Calculated properties

## CoIrW2 in P4/mmm
HSE results
Debye temperature from elastic constants: 437.9 K

## AlGaZn in F-43m
GGA-PBEsol results
Debye temperature from elastic constants: 245.8 K

## Ga3In2As4P in I-4m2
GGA-PBEsol results
Debye temperature from elastic constants: 299.9 K

## Ag2PtCo3Sc2 in Fmmm
PET-OMat-S (machine-learned potential) results
Debye temperature from elastic constants: 338.9 K

## m-hafnia, at 2 GPa
GGA-PBEsol results
Debye temperature from elastic constants: 472.6 K
experiment: HfO2 (P21/c) at ambient pressure: Debye temperature = 484 K (polycrystal, from elastic constants, from sonic-resonance elastic moduli)

## La3Bi2Se in Immm
GGA-PBEsol results
Debye temperature from elastic constants: 207.9 K

## CoTlSi in P21/m
GGA-PBEsol results
Debye temperature from elastic constants: 244.8 K

## SrInO6I in P312
GGA-PBEsol results
Debye temperature from elastic constants: 370.6 K